cubic Laves phase ZrCr2; r2SCAN0; net moment 0.06 μB/atom
ZrSiS (space group P4/nmm, No. 129); OFR2; bulk modulus 138 GPa; vs lab value: bulk modulus 141 GPa (tetragonal PbFCl-type, high-pressure synchrotron XRD)
demicheleite-(Br) (BiSBr), on the r2SCAN+rVV10 structure; CAM-B3LYP; computed least direct gap 5.43 eV; vs lab value: BiSBr (Pnma): smallest direct gap 2.03 eV (film, photothermal deflection spectroscopy)
BaV6O11 (space group P63/mmc, No. 194); PBE+U; computed band gap 0.62 eV
wolframite InNbO4; PBE; bulk modulus 161 GPa; vs lab value: bulk modulus 179 GPa (wolframite)
cubic EuTiO3; r2SCAN; volume 11.8 Å³/atom; vs lab value: volume 11.91 Å³/atom (diffraction)
Pb4FeSb6S14 (space group P21/c, No. 14); PBE; isotropic shear modulus 12.0 GPa; isotropic Young's modulus 30.8 GPa; isotropic Poisson's ratio 0.286; elastic constant C11 46.8 GPa; elastic constant C12 15.3 GPa; elastic constant C13 21.6 GPa
InF3 (space group R-3c); PBE0; volume 16.4 Å³/atom; vs lab value: volume 15.19 Å³/atom (diffraction)
skutterudite CeRu4P12; SCAN; energy of formation -0.76 eV/atom
TmPt2 (space group Fd-3m, No. 227); LAK; volume 18.8 Å³/atom; vs lab value: volume 17.97 Å³/atom (diffraction)
wolframite-type MgWO4 (space group P2/c, No. 13); AM05; bulk modulus 137 GPa; vs lab value: bulk modulus 144 GPa (single crystal, high-pressure single-crystal diffraction of Macavei and Schulz)
Li2ZnGe (space group F-43m, No. 216); LAK; volume 14.5 Å³/atom; vs lab value: volume 14.28 Å³/atom (diffraction)
BaSrTi2O6 (space group Fm-3m, No. 225); r2SCAN; energy of formation -3.40 eV/atom
ErAG (Er3Al5O12); rev-vdW-DF2; lattice constant a 11.986 Å; vs lab value: a = 11.98 Å (garnet)
Cu3PS4 (space group Pmn21, No. 31); r2SCAN; computed band gap 1.39 eV
Ba (space group Im-3m); revPBE+D3; longitudinal speed of sound 2.10 km/s; transverse speed of sound 1.27 km/s; Debye temperature 102 K; vs lab value: longitudinal speed of sound 2.16 km/s, transverse speed of sound 1160 m/s (295 K), Debye temperature 110 K (bcc)
Heusler LiPd2Ge (space group Fm-3m, No. 225); LDA; energy of formation -0.65 eV/atom
tetragonal U3Si; r2SCAN; cohesive energy 5.59 eV per atom
CuAl2O4 (space group Fd-3m, No. 227); optB88-vdW; lattice constant a 8.139 Å; vs lab value: a = 8.09 Å (H1_1 (spinel type), diffraction)
pyrite-type SiAs2 (space group Pa-3); B3LYP; volume 19.4 Å³/atom; vs lab value: volume 18.21 Å³/atom (diffraction)
NaBaP3O9 (space group P212121, No. 19); SCAN; computed least direct gap 6.27 eV
layered LiCoO2 (space group R-3m, No. 166); PBE+U (remark: the highest of several in any direction); LO phonon at Γ 664 cm⁻¹
rhombohedral Bi2Te3 (space group R-3m, No. 166); OFR2; elastic constant C33 20.5 GPa; elastic constant C44 13.9 GPa; elastic constant C66 23.5 GPa; vs lab value: C33 47.68 GPa (single crystal, 300 K), C44 27.38 GPa (single crystal, 300 K), C66 23.35 GPa (single crystal, 300 K, sound velocity)
ScAg2 (space group I4/mmm, No. 139); RPBE; energy of formation -0.29 eV/atom
GdScS3 (space group Pnma, No. 62); optB86b-vdW; energy of formation -2.15 eV/atom
Sc3CrO6 (space group R-3, No. 148); HSEsol; energy of formation -3.50 eV/atom
Cr2O3 (space group R-3c, No. 167); vdW-DF2 (remark: without LO-TO splitting); top optical phonon 598 cm-1
Mn3Sn (space group P63/mmc, No. 194); PBE; lattice constant a 5.494 Å; lattice constant c 4.391 Å; vs lab value: a = 5.67, c = 4.53 Å (diffraction)
Na2ZnGe2Se6 (space group I4/mcm, No. 140); AM05; volume 26.6 Å³/atom; vs lab value: volume 25.62 Å³/atom (293 K, diffraction)
spinel-type K2Hg(CN)4; vdW-DF-cx; volume 24.1 Å³/atom; vs lab value: volume 23.61 Å³/atom (diffraction)
BaSm2Ti4O12 (space group Pm, No. 6); B3LYP; lattice constant a 12.249 Å; lattice constant b 7.657 Å; lattice constant c 22.997 Å; cell angle β 90.55 degrees
Ba2ZnV2O8 (space group P21/c); vdW-DF-cx; energy of formation -2.71 eV/atom